Calculated properties

- intermetallic Tb₆OsIr (space group Pmc2₁): DFT (r2SCAN) volume 26.8 Å³/atom
- SrCu3O4 (space group Pm-3n): DFT (r2SCAN) volume 11.4 Å³/atom
- CrRuO4 (space group P21/m): r2SCAN+U volume 11.0 Å³/atom
- B2 rhodium aluminide: DFT (r2SCAN) volume 13.2 Å³/atom
- AgYMgTe3 (space group R3m): DFT (r2SCAN) volume 32.5 Å³/atom
- intermetallic Mn₇Rh₃ (space group I4₁md): DFT (r2SCAN) volume 14.0 Å³/atom
- barium titanium fluoride (BaTiF₅) (space group P2₁2₁2₁): DFT (r2SCAN) volume 14.6 Å³/atom
- LaNi2Sb2 (space group P4/nmm): r2SCAN+rVV10 volume 20.0 Å³/atom
- lead nickelate (PbNiO₃) (space group R3c): DFT (r2SCAN) volume 11.7 Å³/atom
- magnesium nickel fluoride (MgNiF₅) (space group P1̄): r2SCAN+U volume 13.6 Å³/atom
- intermetallic Mn₂CoSn₂ (space group Ibam): DFT (r2SCAN) volume 18.6 Å³/atom
- rubidium telluride (Rb₂Te₃) (space group Cmc2₁): DFT (r2SCAN) volume 42.2 Å³/atom [observed: Rb2Te3 (Pnma): volume 40.83 Å³/atom (diffraction)]
- SbCl₂F₃ (space group Cm): r2SCAN+D4 volume 21.3 Å³/atom [observed: SbCl2F3 (P21/c): volume 22.25 Å³/atom (diffraction)]
- gallium chromium fluoride (GaCrF₆) (space group R3̄): DFT (r2SCAN) volume 11.6 Å³/atom
- LiZnCrF6 (space group P312): r2SCAN+U volume 11.1 Å³/atom
- intermetallic BaCo₅Ga₆ (space group P6/mmm): DFT (r2SCAN) volume 16.5 Å³/atom
- intermetallic Th₂Ni₂In (space group Cmmm): DFT (r2SCAN) volume 22.1 Å³/atom
- potassium sodium phosphide (K₂NaP) (space group P6₃/mmc): r2SCAN+rVV10 volume 29.7 Å³/atom
- cesium cobalt iron oxide (Cs₃CoFeO₅) (space group P3m1): r2SCAN+rVV10 volume 23.7 Å³/atom
- intermetallic Mg₂Pt₃Al (space group P4/mmm): DFT (PBE) volume 15.5 Å³/atom
- zirconium nitride bromide (ZrNBr) (space group R3̄m): DFT (PBE) volume 21.1 Å³/atom [observed: ZrNBr (Pmmn): volume 21.37 Å³/atom (diffraction)]
- Na₁₁Mn₈As₉O₄ (space group P2): DFT (r2SCAN) volume 19.7 Å³/atom
- K2LiTi3As4 (space group C222): DFT (r2SCAN) volume 25.2 Å³/atom
- intermetallic Zr₂Mn₃Co₃Ir₂ (space group R3̄m): DFT (r2SCAN) volume 14.6 Å³/atom